{"compound": "MgSc₂Fe", "space_group": "#123", "system": "ε_biax = -2% in the (001) plane", "method": "DFT-LDA", "strain-induced change in total energy [meV/atom]": 5.751, "mean biaxial stress (tension positive) [GPa]": -2.657}
{"compound": "GdI₃O₉", "space_group": "#14", "method": "DFT (PBEsol)", "average Gd-site bond length (9 nearest neighbors) [Å]": 2.460}
{"compound": "ZrTi₂GeO₈", "space_group": "#8", "method": "r2SCAN meta-GGA", "remark": "doubtful", "directionally averaged hole effective mass (harmonic mean) [m_0]": 5.168}
{"compound": "Rb5AgO2Te", "space_group": "P4/mmm", "method": "evGW@r2SCAN", "calculated E_gap [eV]": 3.2}
{"compound": "CoGe₂", "space_group": "#136", "system": "ε_biax = +1% in the (001) plane", "method": "HSE06 hybrid DFT", "calculated E_gap [eV]": 0.0, "observed": "unstrained CoGe2 (phase not stated): band gap 0 eV (metallic, no gap)"}
{"compound": "Ga2S2Te", "space_group": "R-3m", "system": "-1% biaxial strain in the (0001) plane", "method": "r2SCAN+D4", "calculated E_gap [eV]": 0.0}
{"compound": "FeCoNi2", "space_group": "Pmm2", "method": "DFT (PBEsol)", "cell length a [Å]": 3.478, "b-axis length [Å]": 3.491, "c lattice constant [Å]": 6.959, "mass per unit volume [g/cm³]": 9.124, "average nearest-neighbour interatomic distance [Å]": 2.450, "shortest Co–neighbor distance in the first coordination shell [Å]": 2.445}
{"compound": "Mg2SnO4", "space_group": "C2/m", "system": "+1.5% uniaxial strain along [100]", "method": "rigid-ion Morse (force field)", "strain-induced change in total energy [meV/atom]": 1.219, "longitudinal stress in uniaxial tension (+) or compression (−) [GPa]": 2.272}
{"compound": "wurtzite-derived Zn₂PN₃", "method": "DSH", "calculated E_g^dir [eV]": 5.530}
{"compound": "Cr2BiTe6", "space_group": "P-31m", "system": "no spin", "method": "HLE17", "average DOS within approximately ±0.4 eV of the Fermi level [states/eV per atom]": 1.237}
{"compound": "Ba₂Pd₄AuBi₃", "space_group": "#115", "system": "in the Ba₂Pd₄AuSb₃ lattice", "method": "DFT (PBEsol)", "average DOS within approximately ±0.2 eV of the Fermi level [states/eV per atom]": 0.451}
{"compound": "PuSi", "space_group": "#221", "method": "DFT (PBEsol)", "net magnetization [Bohr magnetons per atom]": 2.7, "observed": "PuSi (Pnma): saturation moment per atom 0.165 μB (saturation magnetisation)"}
{"compound": "CaCuO2", "space_group": "Cmmm", "system": "+3% biaxial strain in the (010) plane", "method": "DFT (PBEsol)", "average DOS within approximately ±0.2 eV of the Fermi level [states/eV per atom]": 0.270, "strain-induced change in total energy [meV/atom]": 16.75, "mean biaxial stress (tension positive) [GPa]": 7.373}
{"compound": "TiRh5", "space_group": "Cmmm", "method": "r2SCAN meta-GGA", "volume [A^3/atom]": 14}
{"compound": "MnRu₃", "space_group": "#59", "system": "ε_biax = -1.2% in the (001) plane", "method": "r2SCAN meta-GGA", "volume [A^3/atom]": 13}
{"compound": "In₃AlGa₂P₃Sb₃", "space_group": "#159", "method": "HSE06 hybrid DFT", "relative energy vs. the P31m ordering with 67% heteroatomic pairs [meV/atom]": 0.076}
{"compound": "FePt₂Ga", "space_group": "#139", "system": "-1% axial strain in the [001] direction", "method": "DFT (PBEsol)", "average DOS within approximately ±0.2 eV of the Fermi level [states/eV per atom]": 0.836, "mean Fermi velocity ⟨v_F⟩ [10⁵ m/s]": 2.876, "spin polarization around the Fermi energy [%]": -71.82, "maximum atom-resolved spin moment [μ_B]": 2.885, "MAE per atom (> 0 for easy axis) [meV/atom]": -0.661, "MAE density (easy axis if positive) [MJ/m³]": -7.620}
{"compound": "CuPd₆Sb₂", "space_group": "#189", "method": "DFT-LDA", "remark": "doubtful: it includes the strain energy of another functional's geometry", "E_form [eV atom⁻¹]": -0.3}
{"compound": "MoO₂", "space_group": "#225", "method": "HSE06 hybrid DFT", "net magnetization [Bohr magnetons per atom]": 0.7}
{"compound": "MgC₂", "space_group": "#136", "system": "ε_biax = -0.75% in the (110) plane", "method": "GW (G0W0 from r2SCAN)", "calculated E_gap [eV]": 4.6}
{"compound": "W2S3Se", "space_group": "Cm", "system": "+1.2% biaxial strain in the (100) plane", "method": "rev-vdW-DF2", "volume [A^3/atom]": 19}
{"compound": "α-Zn₃P₂", "system": "under 15 GPa", "method": "HSE06 hybrid DFT", "calculated E_g^dir [eV]": 1.087, "observed": "Zn3P2 (P42/nmc) at ambient pressure: band gap 1.5 eV"}
{"compound": "Al₃Se₂S", "space_group": "#156", "system": "under 3 GPa", "method": "HSE06+D3(BJ)", "calculated E_gap [eV]": 1.5}
{"compound": "GaSeO", "space_group": "#1", "method": "HSE06 hybrid DFT", "calculated E_gap [eV]": 0.0}